DFT results

1. CrSn2 in P6222, No. 180: DFT (PBEsol) (remark: not the ground state) volume 20 Å³/atom; vs measured: CrSn2 (Fddd): volume = 19.60 Å³/atom (diffraction)
2. CrB-type vanadium monoboride: DFT-LDA volume 9 Å³/atom; vs measured: volume = 9.16 Å³/atom (295 K, diffraction)
3. Au2ZrP2 in P-3m1, No. 164: OFR2 volume 18 Å³/atom
4. SnGe3Si in Imm2: r2SCAN meta-GGA volume 24 Å³/atom
5. Ag3Pt5 in Amm2, No. 38: HSE06 hybrid DFT volume 16 Å³/atom
6. OsBiSb in Pmn21, No. 31: vdW-DF-C09 volume 23 Å³/atom
7. Rb3NaLiI5 in Imm2: HISS volume 40 Å³/atom
8. PbSn4SeTe4 in I4mm, No. 107: DFT (PBEsol) volume 31 Å³/atom
9. ordered MgGe2S1.5Se1.5 in Cm, No. 8: HSE06 hybrid DFT volume 21 Å³/atom
10. AlB3P2Sb2 in Cmm2: r2SCAN meta-GGA volume 17 Å³/atom
11. HfS2 in C2/m: r2SCAN meta-GGA volume 23 Å³/atom
12. ScCuSi in Cmcm: r2SCAN meta-GGA volume 16 Å³/atom
13. NiSn in P63/mmc, No. 194: SG4 volume 17 Å³/atom; vs measured: volume = 18.18 Å³/atom (diffraction)
14. ordered SrS0.25Se0.75 in P4/mmm, No. 123: SevenNet-l3i5 (machine-learned potential) volume 30 Å³/atom
15. ordered Hf0.75Zr0.25C in P-6m2, No. 187: PET-MAD-S 1.6 (machine-learned potential) volume 13 Å³/atom
16. SrY2F8 in C2/m, No. 12, [001] axis strained uniaxially by -1.5%: r2SCAN meta-GGA volume 13 Å³/atom